Formula; Space group; Method; Volume [Å³ per atom]; lab value
Nb2In11S4; P-3m1; r2SCAN; 24; -
Ba13GeO14; P21/m; r2SCAN; 21; -
Al3SbTe3; Pmm2; r2SCAN+rVV10; 31; -
BiSiSe2; R-3m; r2SCAN+rVV10; 24; -
ScRuSb; P42/mmc; r2SCAN; 21; -
Cu3Fe4AuO8; R-3m; PBE0; 12; -
Ba4Ir6O19; I23; r2SCAN; 14; -
Li2Y2MgHfZr3N8; P1; r2SCAN; 13; -
LiBeAlO3; R3m; r2SCAN; 8; -
Zr2Al; Cmmm; r2SCAN; 21; -
CaPt3Si; P4mm; r2SCAN; 18; -
CsCl-type TaMo; -; r2SCAN; 17; -
ScTiAl6; Fm-3m; r2SCAN; 16; -
PrRu2Si2; I4/mmm; r2SCAN; 17; -
ordered Mg0.8Zn0.2Se; R3m; r2SCAN+rVV10; 25; -
NiPdP4; P-1; r2SCAN+rVV10; 16; -
hexagonal Sb2Te; P-3m1; r2SCAN+D4; 31; -
Ta5Se8; P63/mmc; r2SCAN+rVV10; 21; -
TeSe; P3221; r2SCAN+D4; 31; -
BaNbO3; P63/mmc; r2SCAN+rVV10; 14; BaNbO3 (Pm-3m): volume = 13.18 Å³/atom (diffraction)
SnSe; R-3m; HSE06+D3; 27; SnSe (Fm-3m): volume = 27.27 Å³/atom (diffraction)
KCaCu2Sb2; P-3m1; r2SCAN+rVV10; 26; -
TlPbZrTaO6; Pmn21; HSE06; 14; -
BaSiO3; P212121; r2SCAN0; 16; -
Ag3Sn4; R-3m; r2SCAN; 24; -
Ac2HPO2; Cm; r2SCAN+D4; 19; -
Pb2CrVO7F; P21; r2SCAN+U; 15; -
Nb6RhAl; Pm-3; r2SCAN; 17; -
Ba2Te; Pnma; r2SCAN; 55; -
Tl2Ti2O7; P43212; r2SCAN; 12; -
PdHfO4; Cmmm; r2SCAN; 12; -
Ca5VO6; C2/m; r2SCAN+U; 13; -